DFT results

Within r²SCAN+U, CsVTeO$_{6}$ in #143 is found to have an E$_{form}$ of -1.8 eV per atom. Within r2SCAN, the (101) facet of ZnAl$_{8}$As$_{9}$ in #44 is found to have a surface formation energy of 0.9 J/m2. Within r2SCAN, Y$_{3}$Ni$_{7}$B$_{2}$ in #166 is found to have an E$_{form}$ of -0.5 eV per atom. MgIrPtSi$_{2}$ in #129 was studied in PBEsol, where its magnetization M equals 0.0 Bohr magnetons per atom. The (0001) surface of CdI2-type GeI2 in P-3m1 was studied in DD-RSH-CAM, with the vacuum from r²SCAN+rVV10, where its ionisation energy of the most stable surface (DD-RSH-CAM) equals 5.98 eV and its DD-RSH-CAM electron affinity equals 3.31 eV. When GaTeCl (Pnnm) is measured, the volume is 28.80 Å³/atom (diffraction). Within vdW-DF-cx, GaTeCl in #58 is found to have a V/N of 29 Å³/atom. PbFCl-type CaHCl in P4/nmm was studied in HSE06, where its calculated direct band gap equals 4.97 eV. The (001) facet of CsIr$_{2}$As$_{2}$ in #139 was studied in r²SCAN+rVV10, where its surface formation energy equals 0.5 J/m2.